{"formula": "WTeO6", "sg": "R-3", "case": "under +1% of biaxial strain in the (0001) plane (on the ordered crystal's own axes)", "xc": "PBE", "calculated largest spacing between adjacent energy levels near the Fermi level [eV]": 1.567, "calculated occupied-unoccupied gap [eV]": 1.567}
{"formula": "LaTeCl", "sg": "Pnma, orthorhombic", "case": "bromine at the tellurium position (Br_Te), 12.5% Br doping", "xc": "r2SCAN", "unit cell dimension a [Å]": 8.028, "lattice parameter b [Å]": 4.495, "c-axis lattice parameter [Å]": 9.448, "mean dopant-site bond length (CN = 13) [Å]": 3.589, "relative change in mean atomic volume [%]": -0.843}
{"formula": "n = 2 Ruddlesden–Popper Sr₃Ti₂O₇", "case": "yttrium at the strontium position (Y_Sr) (12-fold site), 1-in-6 replacement", "xc": "PBEsol", "remark": "doubtful: it includes the strain energy of another functional's geometry", "substitution energy [eV]": 0.21}
{"formula": "NbWS₂Se₂", "sg": "Pm, monoclinic", "xc": "r2SCAN+rVV10", "remark": "doubtful: it includes the strain energy of another functional's geometry", "formation energy per atom [eV per atom]": -0.90}
{"formula": "CdHgZn₂S₄", "sg": "P3m1, trigonal", "xc": "PBE+D4", "remark": "doubtful: it includes the strain energy of another functional's geometry", "formation energy per atom [eV per atom]": -0.63}
{"formula": "α-Fe", "case": "(111)-oriented surface, 8.9 Å slab", "lab value": "work function 4.81 eV ((111) face)", "xc": "PBEsol", "vacuum work function [eV]": 4.07}
{"formula": "beta-Si₃N₄", "lab value": "Si3N4 (c (cubic), Fd-3m): band gap 4.8 eV", "xc": "PW91", "calculated direct band gap [eV]": 4.523}
{"formula": "TaWSe4", "sg": "Cm", "case": "sheet, 2 layers", "xc": "PBEsol", "near-Fermi-level density of states (DOS, window half-width ≈ 0.2 eV) [states/eV per atom]": 0.546}
{"formula": "kesterite Ag₂ZnSnTe₄", "case": "gallium at the tin position (Ga_Sn), 1-in-4 replacement", "xc": "PBEsol", "unit cell dimension a [Å]": 6.281, "c-axis lattice parameter [Å]": 12.43, "mean dopant-site bond length (CN = 4) [Å]": 2.642, "relative change in mean atomic volume [%]": -1.683}
{"formula": "La₃LuO₆", "sg": "Cm, monoclinic", "xc": "LDA", "cell volume per atom [Å^3/atom]": 14.7}
{"formula": "BaS₂", "sg": "Cmcm, orthorhombic", "case": "(001)-oriented surface, 6.0 Å slab", "xc": "PBE+D3(BJ)", "surface formation energy [J/m^2]": 0.48}
{"formula": "Li₂TaNbN₄", "sg": "C2/m, monoclinic", "xc": "LDA", "remark": "doubtful", "average high-frequency dielectric constant": 11.06, "zero-frequency electronic refractive index (directional average)": 3.326}
{"formula": "r-BN", "case": "two-dimensional crystal, 3 monolayers", "xc": "LDA (VWN)", "electron effective mass m* [m_0]": 0.49}
{"formula": "W3GeSi5", "sg": "Cm", "case": "(010) surface, 4.6 Å film", "xc": "PBE", "remark": "doubtful: it includes the strain energy of another functional's geometry", "surface formation energy [J/m^2]": 2.12}
{"formula": "GaAlN₂", "sg": "Pmn2₁, orthorhombic", "case": "(100)-oriented surface, 6.3 Å slab", "xc": "HSE06@PBE", "ionization energy [eV]": 6.77}
{"formula": "NbWMo2", "sg": "Cmm2", "case": "(010) surface, 9.1 Å film", "xc": "WC", "remark": "doubtful: it includes the strain energy of another functional's geometry", "surface formation energy [J/m^2]": 3.16}
{"formula": "Nb2CN", "sg": "Imm2", "case": "(100) surface, 7.5 Å film", "xc": "PBE", "remark": "doubtful: the average over energy may be far from the value at the Fermi level itself, and can even change the other way", "near-Fermi-level density of states (DOS, window half-width ≈ 0.2 eV) [states/eV per atom]": 0.722}
{"formula": "HfSnGe₂Si₂N₈", "sg": "P1, triclinic", "case": "neutral germanium-site vacancy (V_Ge) (site 1 of 2), relative to the pure elements, supercell of 28 atoms", "xc": "PBEsol", "formation energy [eV]": 6.01}
{"formula": "zincblende TiC", "xc": "HSE06", "calculated bandgap energy [eV]": 1.13}
{"formula": "stishovite (SiO₂)", "case": "(101)-oriented surface, 4.5 Å slab", "lab value": "SiO2 (amorphous): ionisation energy 9.4 eV", "xc": "PBE+D4", "ionization energy [eV]": 7.80}
{"formula": "Ti₃CN₂", "sg": "C2/m, monoclinic", "case": "neutral antisite nitrogen on the carbon sublattice (N_C), cell size N_atoms = 30", "xc": "PBEsol", "near-Fermi-level density of states (DOS, window half-width ≈ 0.4 eV) [states/eV per atom]": 0.354}
{"formula": "TaSi₂", "sg": "P3₁12, trigonal", "case": "neutral silicon-site vacancy (V_Si), cell size N_atoms = 27", "xc": "PBE", "average displacement of first-nearest-neighbor atoms away from the defect site [Å]": -0.025, "maximum atomic displacement in the host lattice [Å]": 0.122}
{"formula": "Na5AuO2S", "sg": "P4/mmm", "case": "Pb substituting for Au, 1 in 4", "xc": "PBE0@PBE", "calculated occupied-unoccupied gap [eV]": 1.744, "total magnetization of the cell [Bohr magnetons]": 1, "largest local spin magnetic moment μ_spin [Bohr magnetons]": 0.112}
{"formula": "Hf₃C₂N", "sg": "Immm, orthorhombic", "case": "neutral hydrogen at an interstitial site (Hᵢ), relative to the pure elements, supercell of 30 atoms", "xc": "PBEsol", "formation energy [eV]": 1.25}